MgCd2HgSe4 (I-42m), Ga substituting for Mg, 20% Ga | r2SCAN meta-GGA | lattice parameter along the a axis 6.106 Å | lattice constant c 12.18 Å | mean distance between the dopant and its 4 nearest neighbours 2.461 Å | volume change per atom 0.178 %
Y6C2NTe3 (C2/m) | DFT (PBEsol) | N(E) within ~0.4 eV of EF 0.261 states/eV per atom | arithmetic mean of the Voigt and Reuss shear moduli 60.68 GPa | VRH Young's modulus 150.6 GPa | ν (Hill average) 0.241 | isotropic aggregate VP 5.331 km/s | polycrystalline shear wave velocity 3.115 km/s
LiDySe2 (11-20) (R-3m), 4.0 Å film | PBEsol+SOC | ionization potential 4.97 eV
TaRu3Co2Al4 (Amm2) | PET-OMat-S (machine-learned potential) | volume per atom 13.4 Å3/atom
iron monoarsenide (FeAs), (001) surface slab, about 9 Å thick | DFT (PBEsol) (remark: not the ground state; doubtful) | WF 4.88 eV
CeO (Fm-3m), (001) surface, 7.4 Å film | HSE03 | WF 2.13 eV
Ge2Si3 (I-4m2), neutral Si vacancy (site 2 of 3), 30-atom cell, Ge-rich | DFT (PBEsol) | formation enthalpy 3.36 eV
Sr3Cu3Zn8 (Immm), Zn-site Al (4-fold site), 12.5% Al | DFT-LDA | N(E) within ~0.4 eV of EF 0.430 states/eV per atom
Sr6S5Se (C2/m) | BEEF-vdW (remark: doubtful) | electron effective mass 0.43 mₑ
D019 trinickel aluminide | r2SCAN meta-GGA | theoretical bandgap energy 0.00 eV; vs experiment: Ni3Al (phase not stated): band gap 0 eV (metallic, no gap)
L12 TiPt3 | vdW-DF3-opt1 | N(E) within ~0.4 eV of EF 0.793 states/eV per atom
Sc4RhInGa2 (R-3m), (10-10) surface, 6.8 Å film | HSE06 hybrid DFT | theoretical bandgap energy 0.00 eV
Ru3CoNi2Al6 (Amm2), neutral Al-site vacancy (next to 6 Al, 2 Co, 4 Ni and 2 Ru), 24-atom cell, from the pure elements | r2SCAN meta-GGA | formation enthalpy 3.86 eV
HfSn2GeO8 (Cm), neutral O vacancy (site 7 of 8), 36-atom cell, from the pure elements | r²SCAN+rVV10 (remark: doubtful: it includes the strain energy of another functional's geometry) | formation enthalpy 4.50 eV
Ba2CaAg2S4 (010) (C2/m), 6.1 Å film | HSE12 | theoretical bandgap energy 0.73 eV
Sr4Mg3Zn2, (110) surface slab, about 8 Å thick (on the ordered crystal's own axes) | mBEEF | N(E) within ~0.2 eV of EF 0.924 states/eV per atom
Ti3MoRh2 (10-10) (P-3m1), 3.8 Å film | DFT (PBEsol) | N(E) within ~0.2 eV of EF 1.006 states/eV per atom
Rb2InBiBr6 (R3), Rb-site Sr (site 1 of 2), 1 in 6 | DFT (PBEsol) | substitutional energy -0.23 eV
Sr2MnO3Cl (P4/nmm) | PET-OMat-S (machine-learned potential) | volume per atom 16.4 Å3/atom; vs experiment: volume 15.60 Å³/atom (diffraction)
GeSb4Se7 (P-3m1) | r²SCAN+rVV10 | lattice parameter along the a axis 4.018 Å | lattice constant c 22.56 Å
ZrPd9Sb2 (P4/mmm), neutral Zr on the Sb site, 24-atom cell, from the pure elements | r2SCAN meta-GGA | formation enthalpy -1.82 eV
W2Cr2CN3 (P-6m2), neutral C-site vacancy, 32-atom cell, from the pure elements | r2SCAN meta-GGA | formation enthalpy 0.66 eV
AsSe2 (C2/m), isolated sheet, 1 layer | rVV10 | electron effective mass 0.34 mₑ
In5GaAs6 (P3m1), neutral As-site vacancy (site 3 of 6), 36-atom cell, from the pure elements | vdW-DF2 (remark: doubtful: it includes the strain energy of another functional's geometry) | formation enthalpy 0.99 eV